{"compound": "monoclinic InBr₃ (indium(III) bromide)", "space_group": "C2/m", "method": "r²SCAN+D4", "volume [Å³ per atom]": 31.7, "lab value": "volume = 30.33 Å³/atom (diffraction)"}
{"compound": "kesterite copper zinc germanium sulfide", "space_group": "I4̄", "method": "r²SCAN+D4", "volume [Å³ per atom]": 18.3}
{"compound": "hexagonal Lu₅Si₃", "space_group": "P6₃/mcm", "method": "SCAN", "volume [Å³ per atom]": 21.9, "lab value": "volume = 22.35 Å³/atom (diffraction)"}
{"compound": "tetragonal TbPO₄ (terbium phosphate)", "space_group": "I4₁/amd", "method": "BEEF-vdW", "volume [Å³ per atom]": 12.5, "lab value": "volume = 12.18 Å³/atom (diffraction)"}
{"compound": "wurtzite InN", "space_group": "P63mc", "method": "r2SCAN meta-GGA", "volume [Å³ per atom]": 15.7, "lab value": "volume = 15.39 Å³/atom (diffraction)"}
{"compound": "PrPt", "space_group": "Pnma", "method": "RPBE", "volume [Å³ per atom]": 25.6}
{"compound": "Ni2NbSn", "space_group": "Fm-3m", "method": "r2SCAN meta-GGA", "volume [Å³ per atom]": 14.5, "lab value": "volume = 14.74 Å³/atom (diffraction)"}
{"compound": "cubic Cr₃Si (trichromium silicide)", "space_group": "Pm3̄n", "method": "r2SCAN meta-GGA", "volume [Å³ per atom]": 11.5, "lab value": "volume = 11.81 Å³/atom (diffraction)"}